crystal & symmetry & system & functional & remark & highest-frequency Γ mode without LO–TO splitting [1/cm] & experimental value \\
\hline
WC-type NbN & - & pressurized to 4 GPa & DFT (PBEsol) & without LO-TO splitting & 562 & - \\
monoclinic TiTaAl$_6$ & C2/m, #12 & - & PET-OMat-S (machine-learned potential) & without LO-TO splitting & 342 & - \\
rutile GeO$_2$ & P4$_2$/mnm, #136 & - & DFT (PBEsol) & without LO-TO splitting & 817 & highest zone-centre phonon 870 cm⁻¹ (rutile, single crystal, nonpolarized backscattering Raman) \\
cubic CdO & F$\bar{4}$3m, #216 & (110) plane strained biaxially by +2% & DFT-LDA & without LO-TO splitting & 352 & unstrained CdO (rocksalt, Fm-3m): highest zone-centre phonon 262 cm⁻¹ (infrared measurements) \\